When orthorhombic TaNb2WO8 in #35 is calculated with DFT-LDA, the electronic DOS in a window of about ±0.4 eV centered on the Fermi energy is 0.421 states/eV per atom. We ran DFT (PBE) on monoclinic Ge5Si9 in #5 (under biaxial strain of +0.8% in the (001) plane) and found that its computed min. direct gap is 0.892 eV. When monoclinic Cs2HgCl4 in #4 (under biaxial strain of +1.6% in the (010) plane, other dimensions fixed) is calculated with DFT (PBEsol), the mean NN distance is 2.776 angstrom, the d_min(Cs–first shell) is 3.420 angstrom and the distance from Cs to its farthest first-shell neighbor is 4.373 angstrom. When tetragonal SnPbS4 in #82 is calculated with DFT-LDA, the reciprocal of the direction-averaged inverse hole effective mass is 0.254 m_e. We ran PET-OMat-S (machine-learned potential) on tetragonal ordered W0.5Mo0.5Co3 in #123 and found that its mean atomic volume is 11.5 Å^3/atom. We ran SevenNet-l3i5 (machine-learned potential) on cubic perovskite PbHfO3 (pressure: 5 GPa) and found that its mean atomic volume is 14.0 Å^3/atom. As measured, PbHfO3 (Pbam) at ambient pressure has a volume of 14.10 Å³/atom (100 K, diffraction). When Al2O3 in R-3 (+1.6% biaxial strain in the (0001) plane, other dimensions held) is calculated with DFT (PBEsol), the E_strained − E_unstrained is 7.847 meV/atom and the ⟨σ∥⟩ (tension positive) is 8.728 GPa. When trigonal ordered In0.5Ga0.5S in #164 (under biaxial strain of -0.75% in the (0001) plane) is calculated with PBE+D3(BJ), the mean atomic volume is 23.6 Å^3/atom. We ran DFT (PBE) on monoclinic WVO4 in #10 ([001] axis strained uniaxially by +1.5%) and found that its distance from V to its farthest first-shell neighbor is 2.009 angstrom and its mean lateral strain ε_lat is -0.551 %. When an atomically thin sheet of Bi2Sb4Te9 (biaxial in-plane strain ε = -2%) is calculated with rSCAN, the ionization potential is 5.17 eV. When Re2S3Se in P3m1 is calculated with DFT-LDA (remark: doubtful: it includes the strain energy of another functional's geometry), the enthalpy of formation is -0.37 eV atom⁻¹. We ran r2SCAN meta-GGA on trigonal CuCdGaO3 in #156 (pressure: 8 GPa) and found that its mean atomic volume is 10.6 Å^3/atom.